1. zincblende SiGe(110) slab [F-43m], 7.9 Å slab, dangling bonds saturated with H: r²SCAN calculated smallest direct gap 1.476 eV
2. moganite (SiO<sub>2</sub>) [C2/c], (001) surface, thickness t = 3.4 Å: HSE06@PBE calculated smallest direct gap 6.735 eV [lab value: bulk SiO2 (P42/mnm): optical gap = 8.75 eV (single crystal, 290 K, optical absorption threshold)]